r2SCAN gives CaPd2Zn3 (Cmcm) a partial DOS of Ca 3d states at EF per eV and Ca atom of 0.44, a partial DOS of Pd 4d states at EF per eV and Pd atom of 0.14 and a partial DOS of Zn 3d states at EF per eV and Zn atom of 0.007.
r2SCAN predicts that Ba₆RhPt₂ (#58) has a total DOS at the Fermi energy calculated with SOC of 0.60 per eV per atom.
r2SCAN+SOC predicts that Ti₂MnAu (#123) has a magnetocrystalline anisotropy constant of 1.96 MJ/m³ and a magneto-crystalline anisotropy energy E_MCA of 0.79 meV per magnetic atom.
r2SCAN+rVV10 predicts that Na₃BiPu₂Se₆ (#12) has a me* (DOS) of 8.3 m_e, a conduction-band effective DOS at room temperature of 6e+20 cm⁻³, a spacing of the two lowest conduction bands in the spin channel of the CBM of 0.00 eV, a valence-band density-of-states effective mass of 19 m_e, an effective density of states in the valence band at room temperature of 2.1e+21 cm⁻³ and a valence-band separation Ev1 − Ev2 within the VBM spin channel of 0.00 eV.
r2SCAN+U+rVV10 gives Cs₂GaTiCl₆ (#71) an E above hull of 57 meV/atom and a calculated density of 3.38 g/cc.
r2SCAN+rVV10 gives C₆H₃CsN₂O₆ (#2) a closest O–H contact distance of 0.99 angstrom, a closest C–H contact distance of 1.08 angstrom, a closest O–N contact distance of 1.24 angstrom, a closest C–O contact distance of 1.25 angstrom, a shortest C–C bond length of 1.37 angstrom and a closest Cs–O contact distance of 2.94 angstrom.
HSE06 gives cubic antiperovskite Sr₃SiO a calculated bandgap of 0.25 eV. Experiment gives Sr3SiO (Pnma) a band gap of 0.84 eV (powder, diffuse reflectance).
r2SCAN gives ZrCrIn₅ (#123) a mean atoms-in-molecules (AIM) charge on Zr of 1.19 e, a mean atoms-in-molecules (AIM) charge on Cr of 0.42 e and a mean atoms-in-molecules (AIM) charge on In of -0.32 e.
HSE06 predicts that Cs3KNp2Te6 (C2/m) has a calculated Eg (direct) of 1.69 eV.
r2SCAN predicts that MgTiN₂ (#141) has an E_f of -1.53 eV atom⁻¹.
r2SCAN gives Ba₄Au₃Ga (#25) a mean atomic volume of 34.2 Å³ per atom.
r2SCAN gives LaPd₄CuIn₂ (#166) an interband ε2 at 3 eV of 8.6 and an interband ε2 at 5 eV of 5.3.
r2SCAN predicts that Ba₃Te₂O₉ (#194) has a valence-band hole effective mass within the ab plane of 3.0 m_e and a hole effective mass along [001] of 2.9 m_e.
r2SCAN gives Cu2GeSeS2 (Imm2) a R(450 nm) of 30 %, a R(550 nm) of 27 %, a R(633 nm) of 31 % and a R(650 nm) of 32 %.
r2SCAN predicts that AgAuS₄ (#13) has a 11 component of the elastic stiffness tensor in Voigt notation of 84.9 GPa, a 12 component of the elastic stiffness tensor in Voigt notation of 33.2 GPa, a 13 component of the elastic stiffness tensor in Voigt notation of 38.4 GPa, a 22 component of the elastic stiffness tensor in Voigt notation of 39.9 GPa, a 23 component of the elastic stiffness tensor in Voigt notation of 31.2 GPa and a 33 component of the elastic stiffness tensor in Voigt notation of 95.7 GPa.
r2SCAN predicts that PdUSe₃ (#62) has an absorption cross section per unit volume of a small sphere in water from 400 to 700 nm of 14 μm²/μm³ and an absorption cross section per unit volume of a small sphere in water from 700 to 1350 nm of 3.9 μm²/μm³.